compound; symmetry; case; method; remark; result; experiment
tetragonal ordered Mg0.5Zn0.5O; #115; biaxially strained by -1% in the (001) plane; DFT (LDA); -; volume 11.3 Å³ per atom; -
orthorhombic AlCu6Ge; #25; biaxially strained by -1% in the (100) plane; DFT (PBEsol); -; calculated band gap 0.00 eV; -
TiMo2NiSi4; Pm; -; SevenNet-0 (machine-learned potential); doubtful: it relaxed to a cell whose proportions differ from the given one's by over 8%; bulk modulus 176 GPa; -
2H-SiC; P63mc; +2% biaxial strain in the (0001) plane, other dimensions held; GW (G₀W₀@PBE); -; calculated band gap 3.26 eV; unstrained SiC (2H, P63mc): band gap 3.33 eV
tetragonal PdCoFe2; #123; -4.5% (001) biaxial strain, out-of-plane dimension fixed; DFT (r2SCAN); -; net moment 1.99 μB per atom; -
SnGeTe2; Cm; +2.25% biaxial strain in the (001) plane; DFT (PBEsol); -; longest distance from Te to its first shell of neighbours 3.294 Å; -
monoclinic SnGeSi10; #8; -; DFT (PBEsol); doubtful: the gap is so narrow that the bands may be inverted; hole mass (harmonic mean over directions) 0.196 m_e; -
monoclinic ordered CdS0.5Se0.5; #12; -; MACE-MPA-0 (machine-learned potential); -; energy of formation -0.50 eV per atom; -
tetragonal SnTiSr2O6; #123; -; SevenNet-l3i5 (machine-learned potential); -; volume 13.1 Å³ per atom; -
trigonal PdS2; #164; -; r2SCAN+rVV10; doubtful: it includes the strain energy of another functional's geometry; energy of formation -0.31 eV per atom; PdS2 (Pbca): formation enthalpy -78.211 kJ/mol (298 K)
tetragonal PtSmSi3; #107; biaxially strained by -1% in the (001) plane; DFT (PBE); -; strain normal to the (001) plane 0.911 %; -
KNa2AuO2; Imm2; -; DFT (PBE); -; energy of formation -0.82 eV per atom; -
tetragonal Ag2Ti; #139; P = 9 GPa; r2SCAN+SOC; -; "density of states within about 0.2 eV of the Fermi level 0.955 states/eV per atom; mean Fermi velocity 4.074 10⁵ m/s"; -
lonsdaleite Si; -; -; PET-OMAD-S (machine-learned potential); -; volume 20.0 Å³ per atom; Si (Fd-3m): volume 20.02 Å³/atom (diffraction)
orthorhombic In2Ag9Au; #65; P = 12 GPa; DFT (r2SCAN); -; "longest distance from In to its first shell of neighbours 2.893 Å; change in volume -8.828 %"; -
orthorhombic Ba2SbVO6; #38; -; AM05; -; calculated smallest direct gap 2.918 eV; -